| Formula | Space group | Method | Result | expt. |
|---|---|---|---|---|
| orthorhombic TaNbN3 | #62 | r²SCAN | net magnetization 0.00 μ_B/atom | - |
| orthorhombic trimanganese tetroxide | #63 | r2SCAN+U | E_form -1.98 eV atom⁻¹ | Mn3O4 (I41/amd): formation enthalpy -1386 kJ/mol (powder, 298.15 K, solid-state cell emf) |